DFT results

I2Sn [C2/m], two-dimensional crystal, N = 2 layers
functional: HSE03
ionization potential: 6.15 eV
measured: I2Sn (C2/m): ionisation energy 5.64 eV (film, UPS)

CsMgTe2Tl(010) [C2/m], slab thickness = 4.7 Å
functional: PBEsol
mean distance to the nearest neighbour: 2.981 Å
distance between the film's outermost nuclei: 3.406 Å
shortest distance between two atoms: 2.691 Å

CsKCdSn [Amm2], neutral K vacancy, 32-atom cell
functional: PBE0
net spin moment of the cell: 1 μB
largest spin moment on one atom: 0.130 μB

MgScAu2Si2 [P-6m2]
functional: r2SCAN
lattice constant a: 4.189 Å
lattice constant c: 6.900 Å
density: 8.223 g/cm³
mean distance to the nearest neighbour: 2.596 Å
shortest distance between two atoms: 2.489 Å

AlAs3Ga4N2(11-20) [R3m], slab thickness = 5.5 Å
functional: r2SCAN
remark: doubtful: it includes the strain energy of another functional's geometry
surface energy: 0.48 J/m²

CrIn5Mg [P4/mmm]
functional: MS0
density of states within about 0.4 eV of the Fermi level: 0.423 states/eV per atom
largest spin moment on one atom: 3.601 μB

Mo3Ir [Pm-3n], Hf substituting for Mo, 1 in 24
functional: HSE06
density of states within about 0.4 eV of the Fermi level: 0.869 states/eV per atom

ordered Ga0.5Al0.5As0.5Sb0.5 [Pmc21]
functional: PET-OMat-S (machine-learned potential)
remark: without LO-TO splitting
top optical phonon: 336 cm⁻¹

ordered Cd0.75Hg0.25S0.5Te0.5(11-20) [P3m1], slab thickness = 4.4 Å
functional: AM05
electron affinity: 3.21 eV

S5SeSn2Zr [Cm]
functional: rVV10
volume: 24.3 Å³ per atom

Ru5Si3 [Pbam]
functional: SCAN
density of states within about 0.4 eV of the Fermi level: 0.737 states/eV per atom

AgAs2Au2K3 [C2/m]
functional: HSE06
density: 5.615 g/cm³
mean distance to the nearest neighbour: 2.871 Å
lattice constant a: 10.43 Å
lattice constant b: 6.296 Å
lattice constant c: 7.603 Å
β of the conventional cell: 114.4 °

MoNi2Ru2Si6Ta [Cm]
functional: MACE-MPA-0 (machine-learned potential)
shear modulus (Hill average): 39.00 GPa
Young's modulus (Hill average): 108.5 GPa
highest zone-centre vibration of the computed cell: 313.8 cm⁻¹
energy of mixing from TaRuNiSi3 and MoRuNiSi3 in the R3m structure: -1.327 meV/atom
Poisson's ratio (Hill average): 0.391
longitudinal speed of sound in a polycrystal: 5.607 km/s

In3Pd4 [R-3], Pb substitutional on In, 1/12 substitution
functional: HSEsol
density of states within about 0.4 eV of the Fermi level: 0.263 states/eV per atom

Ga4P2AsSb [P2221], Te substituting for As, 1 in 4
functional: PBEsol
remark: doubtful
substitution energy: 0.86 eV

MoS2Se2Ta [P3m1], I substitutional on Se (site 1 of 4), 1/12 substitution
functional: PET-MAD-S 1.6 (machine-learned potential)
remark: doubtful: it includes the strain energy of another functional's geometry
substitution energy: 1.45 eV

fluorite-type PtSn2 [Fm-3m], (110) surface, 4.6 Å film
functional: HSE12s+SOC
density of states within about 0.2 eV of the Fermi level: 0.526 states/eV per atom

BeS2Se2Zn3(11-20) [R3m], slab thickness = 3.8 Å
functional: HSE06
surface energy: 0.30 J/m²

Br6Rb2Te(101) [I4/m], slab thickness = 18.6 Å
functional: HSEsol
electron affinity: 3.72 eV

Cu2InSc2(100) [P4/mbm], slab thickness = 10.7 Å
functional: r2SCAN
surface energy: 1.59 J/m²

Ta3B2 [P4/mbm], Hf substituting for Ta (12-fold site), 1 in 24
functional: HSE06
remark: doubtful: the average over energy may be far from the value at the Fermi level itself, and can even change the other way
density of states within about 0.4 eV of the Fermi level: 0.238 states/eV per atom

V2CGe [P63/mmc], (11-20) surface, 4.5 Å film
functional: PET-MAD-S 1.6 (machine-learned potential)
surface energy: 2.50 J/m²

Co2PtTi [P4/mmm], neutral Co-on-Pt antisite defect, 32-atom supercell
functional: r²SCAN+rVV10
density of states within about 0.4 eV of the Fermi level: 0.610 states/eV per atom
spin polarisation near the Fermi level: -81.34 %
net spin moment of the cell: 15.44 μB
largest spin moment on one atom: 1.547 μB

Sc6InAl5 [Immm]
functional: r2SCAN
density of states within about 0.4 eV of the Fermi level: 0.500 states/eV per atom